Calculated properties

ScZnGaO4 [R3m] by r2SCAN → mean atomic volume 11 A^3/atom
CsKUBr6 [F-43m] by PBEsol → mean atomic volume 36 A^3/atom
Nb3As2 [P4/m] by SevenNet-l3i5 (machine-learned potential) → mean atomic volume 18 A^3/atom
Ni6BBi2 [Fm-3m], uniaxial [110] strain of +1% by PBEsol → mean atomic volume 13 A^3/atom
HfZr2N [Cmc2_1], -4.5% equibiaxial strain in (010) by PET-OMat-S (machine-learned potential) → mean atomic volume 17 A^3/atom
In2Al4As5Bi [P3m1], -1.5% equibiaxial strain in (0001) by r2SCAN → mean atomic volume 25 A^3/atom
MgTaAu6 [P4/mmm], -2.4% equibiaxial strain in (100) by HSE06 → mean atomic volume 18 A^3/atom
Mg4IrPtAl2 [P-6m2], +1% biaxial strain in the (0001) plane by r2SCAN → mean atomic volume 18 A^3/atom
lanthanum orthophosphate [I4_1/a] by HSE06 → mean atomic volume 12 A^3/atom [measured: LaPO4 (P21/c): volume 12.66 Å³/atom (diffraction)]
SrLiAs [P63/mmc] by HSE06 → mean atomic volume 24 A^3/atom [measured: SrLiAs (Pnma): volume 23.13 Å³/atom (295 K, diffraction)]
RbCuGaF6 [P312] by SevenNet-l3i5 (machine-learned potential) → mean atomic volume 17 A^3/atom
C5H6N2O5 [P-1] by r2SCAN+D3(BJ)-ATM → mean atomic volume 9 A^3/atom [measured: volume 9.51 Å³/atom (298 K, diffraction)]
Y2CoIr2Ni [C2/m] by r2SCAN → mean atomic volume 16 A^3/atom
Sr2In [P-62m] by r2SCAN → mean atomic volume 40 A^3/atom
In7NAs6 [R3m], -0.8% biaxial strain in the (0001) plane by PBEsol → mean atomic volume 26 A^3/atom
hexagonal iron monogermanide by PBEsol → mean atomic volume 14 A^3/atom [measured: FeGe (P213): volume 12.89 Å³/atom (diffraction)]